Experiment gives Ti2PbC (P63/mmc) a = 3.2 Å (powder). Calculations on Ti2PbC MAX phase with DFT-PBEsol yield a lattice constant a of 3.187 Å and a lattice constant c of 13.84 Å.
When Bi2Te3 (R-3m) is measured, the formation enthalpy is -78.24 kJ/mol, or -0.1622 eV/atom (298 K). Calculations on Bi2Te3 in R-3m with r²SCAN+D4 (remark: doubtful: it includes the strain energy of another functional's geometry) yield an energy of formation of -0.26 eV/atom.
With HSE06@PBE, we obtain for the (010) surface of GaAlB2N4 in Cm (7.1 Å film) (remark: doubtful: differences from other cells or methods may come from unequal k-meshes, smearings or other settings) an ionization energy of 6.16 eV.
With SCAN, we obtain for a neutral interstitial Cu atom in Si (calculated in a cell of 32 atoms) (remark: doubtful) a net spin moment of the cell of 0.389 μB and a largest spin moment on one atom of 0.031 μB.
With PET-MAD-S 1.6 (machine-learned potential), we obtain for a neutral Ti vacancy defect in epsilon-Ti2N in P42/mnm (Ti-rich case, periodic cell with 24 atoms) a defect formation energy of 3.52 eV.
With DFT-PBEsol, we obtain for ordered Cd0.5Zn0.5Se in P3m1 a volume of 25.1 Å³/atom.
Calculations on a (100)-oriented slab of Y2AlSnGe2 (yttrium aluminum tin germanide) (about 10 Å thick, orientation given in the ordered crystal's axes, with lanthanum in place of the outermost yttrium) with DFT-PBEsol (remark: doubtful) yield a density of states within about 0.2 eV of the Fermi level of 0.513 states/eV per atom.
With PET-OMat-S (machine-learned potential), we obtain for a neutral Hf antisite on the Ti site in ordered Hf0.75Ti0.25C in C2/m (relative to the pure elements, supercell of 32 atoms) a defect formation energy of -0.44 eV.
Calculations on the (11-20) surface of Al3SbAs2 in P3m1 (8.3 Å thick layer) with WC yield an electron affinity of 4.08 eV.
Calculations on the (11-20) surface of In2NP in P3m1 (3.9 Å thick layer) with DFT-PBE yield an ionization energy of 5.34 eV.
With PBEsol+D3, we obtain for the (110) surface of chalcopyrite CuInS2 (5.9 Å thick layer) (remark: doubtful: it includes the strain energy of another functional's geometry) a surface energy of 0.71 J/m2.
With DFT-PBEsol, we obtain for a neutral Ta antisite on the Mn site in TaMnB4 (tantalum manganese boride) in R3m (+1% biaxial strain in the (0001) plane, 24-atom supercell) a mean outward shift of the defect site's first shell of neighbours of 0.067 Å and a largest shift of a host atom of 0.127 Å.
Calculations on Cs2MnH3F3 in Fmm2 with revPBE (remark: doubtful: it includes the strain energy of another functional's geometry) yield an energy of mixing from Cs2MnF6 and Cs2MnH6 in the Fm-3m structure of -19.38 meV/atom.
With DFT-PBEsol, we obtain for the (11-20) surface of Co-Fe compound CoFe in R-3m (5.0 Å thick layer) a work function of 4.30 eV.
With DFT (r2SCAN), we obtain for N replacing C (next to 1 Mo and 3 Si) in MoSiC2 in P63mc (6.25% N substitution) a density of states within about 0.4 eV of the Fermi level of 0.464 states/eV per atom.
With DFT-PBE, we obtain for the (110) surface of RuCuAl2 in P4/mmm (6.4 Å film) a density of states within about 0.2 eV of the Fermi level of 0.440 states/eV per atom.
With DFT-PBEsol, we obtain for the (110) surface of Ni (3.7 Å thick layer) a mean distance to the nearest neighbour of 2.318 Å, a distance between the film's outermost nuclei of 2.274 Å and a shortest distance between two atoms of 2.274 Å.
With MACE-MPA-0+D3(BJ) (machine-learned potential), we obtain for Ge replacing N (next to 6 Y) in Y3AlN4 (yttrium aluminum nitride) in R-3m (1/16 substitution) a substitution energy of 5.86 eV.
In experiments on PdAl (Pm-3m), a = 3.03 Å (B2, phase stable above 700 C) and the density is 7.812 g/cm³ (cubic, phase stable above 1128 K, X-ray). With DFT-PBE, we obtain for CsCl-type PdAl a lattice constant a of 3.078 Å, a density of 7.599 g/cm³, a mean distance to the nearest neighbour of 2.665 Å and a shortest distance between two atoms of 2.665 Å.
Calculations on ordered Sr2Au2As0.5P0.5Bi in Imm2 with DFT-PBEsol yield a mean distance from P to its 3 nearest neighbours of 2.599 Å.
With HSE06@PBE, we obtain for ordered Mg0.75Zn0.25Te in P63mc a theoretical band gap of 2.62 eV.
With DFT-PBE, we obtain for a neutral Pb vacancy (8-fold site) in PbHfO3 in Pbam (40-atom cell) a net spin moment of the cell of 0.016 μB and a largest spin moment on one atom of 0.002 μB.
Calculations on As replacing Se (next to 3 Cd and 3 Sn) in SnCd2Se2Te in P3m1 (1/8 substitution) with DFT-PBE (remark: doubtful: it includes the strain energy of another functional's geometry) yield a substitution energy of 1.00 eV.
With DFT-PBEsol, we obtain for a neutral Sr vacancy defect (14-fold site) in Sr-In-Al compound Sr11In3Al4 in Fm-3m (relative to the pure elements, supercell of 36 atoms) a defect formation energy of 1.12 eV.